Calculated properties

Compound, Symmetry, Case, observed, Theory, Remark, Result
rock-salt InN, -, -, InN (P63mc): volume 15.39 Å³/atom (diffraction), DFT (PBE), -, volume per atom 13.3 Å³/atom
ordered W0.5Mo0.5Se1.5Te0.5, "P3m1, trigonal", "neutral tellurium on the molybdenum site, 24-atom simulation cell, with respect to the elemental phases", -, PET-MAD-S 1.6+D3(BJ) (machine-learned potential), -, formation energy E_f 4.94 eV
Ni2SiO4 spinel, -, -, "formation enthalpy -328 kcal/mol, or -2.03 eV/atom (spinel, 298 K)", PW91, doubtful: it includes the strain energy of another functional's geometry, heat of formation -1.51 eV atom⁻¹
GaSe, -, 2D sheet, -, DFT (LDA), -, VBM depth below vacuum 5.88 eV
Ge3C(11-20) slab, "P3m1, trigonal", 5.3 Å thick film, -, DFT (PBE), -, work function Φ 4.71 eV
VTiTaC3, I4mm, "(110) surface, 4.3 Å film", -, DFT (PBE), doubtful: it includes the strain energy of another functional's geometry, surface energy per unit area 1.67 J/m^2
C49 TiSi2(001) slab, -, 3.6 Å thick film, -, DFT (PBE), -, surface energy per unit area 1.69 J/m^2
SiGe5, P21, -, -, vdW-DF, -, volume per atom 23.2 Å³/atom
ordered In0.6Al0.4As0.2Sb0.8(11-20) slab, "R3m, rhombohedral", 8.9 Å thick film, -, DFT (r2SCAN), -, VBM depth below vacuum 5.00 eV
InAlN2, P3m1, "C substituting for N (next to 1 Al and 3 In), 5.56% C", -, DFT (r2SCAN), -, cell length a 3.306 Å; unit-cell parameter c 5.494 Å; ⟨d⟩ from the doped site to its 4 NNs 2.072 Å; per-atom volume change ΔV/V0 0.522 %
ordered Cd0.5Hg0.5Te(11-20) slab, "P3m1, trigonal", 9.2 Å thick film, -, HSEsol, -, electron affinity (EA) 4.00 eV
Sn3S2Se4, "P3m1, trigonal", "antimony dopant on a selenium site (site 4 of 4), sublattice concentration 1/16", -, optB88-vdW, -, calculated occupied-unoccupied gap 0.000 eV
Sb4SeTe5, C2/m, "sheet, 2 layers", -, HSEsol, -, calculated bandgap 0.62 eV
ordered InP0.6Sb0.4, "Cm, monoclinic", "neutral phosphorus on the indium site (site 5 of 5), 30-atom simulation cell, with respect to the elemental phases", -, r2SCAN+rVV10+SOC, doubtful: it includes the strain energy of another functional's geometry, formation energy E_f 2.72 eV
Sn3S5Se, R3, "sheet, 1 layer", -, HSE06@PBE, doubtful, electron affinity (EA) 5.03 eV
Hf2CN, "R-3m, rhombohedral", -, -, DFT (PBEsol), -, cell length a 3.219 Å; unit-cell parameter c 15.77 Å; D_calc 13.49 g/cm³; average nearest-neighbor distance 2.271 Å; minimum atomic pair distance r_min 2.267 Å
GeCu2O4, Fddd, "Li substituting for Cu, 1 in 8", -, DFT (PBEsol), -, maximum local spin moment 0.473 μ_B
AlGa2In3P6(100) slab, "C2, monoclinic", 12.0 Å thick film, -, HSE06@PBE, -, calculated lowest direct band-gap energy E_dir 1.913 eV
trigonal Te, P3121, -, band gap 0.34 eV (300 K), HSEsol, -, calculated bandgap 0.57 eV
Ag3Ni, "Pm-3m, cubic", -, -, DFT (PBEsol), doubtful: it includes the strain energy of another functional's geometry, heat of formation 0.23 eV atom⁻¹
In3PAs2, Imm2, -, -, SevenNet-0 (machine-learned potential), -, heat of formation -0.22 eV atom⁻¹
ZnMg2O3(100) slab, "C2/m, monoclinic", 6.4 Å thick film, -, DFT (PBE), -, electron affinity (EA) 2.88 eV
LiNbO3-type MgSiO3(11-20) slab, -, 4.8 Å thick film, -, rigid-ion Morse (force field), -, surface energy per unit area 1.68 J/m^2
ordered SnS0.5Te0.5(010) slab, "Cm, monoclinic", 4.3 Å thick film, -, DFT (r2SCAN), doubtful: it includes the strain energy of another functional's geometry, surface energy per unit area 0.10 J/m^2
ordered Zr0.5Ti0.5SeTe, -, "iodine dopant on a selenium site (next to 2 Ti and 1 Zr) in a sheet, 25% I-doped", -, DFT (LDA), doubtful, work function Φ 4.96 eV
TaNbN, P31m, "neutral Ta vacancy, 27-atom cell", -, DFT (r2SCAN), -, average outward displacement of the defect's nearest neighbors 0.052 Å; max. displacement of host atoms 0.158 Å
C4Si, R-3m, "neutral C vacancy (site 4 of 4), 70-atom cell, C-rich", -, PBE+D3(BJ), doubtful: it includes the strain energy of another functional's geometry, formation energy E_f 4.23 eV
Na3AgO, Pm-3m, -, -, DFT (PBEsol), doubtful: the gap is so narrow that the bands may be inverted, hole eff. mass (directional harmonic avg.) 0.297 m_e
CdHgMgZnSe4, Aem2, -, -, hybrid DFT (HSE06), -, calculated bandgap 1.54 eV
CdZnTe2, I-42d, -, -, PET-MAD-S 1.6+D3(BJ) (machine-learned potential), -, volume per atom 31.1 Å³/atom
AlTlNi6N2, "P4/mmm, tetragonal", -, -, PET-OMat-S (machine-learned potential), -, stiffness matrix element C44 32.59 GPa
BaPd2SbBi, "Pmm2, orthorhombic", -, -, DFT (PBEsol), doubtful: it includes the strain energy of another functional's geometry, heat of formation -0.72 eV atom⁻¹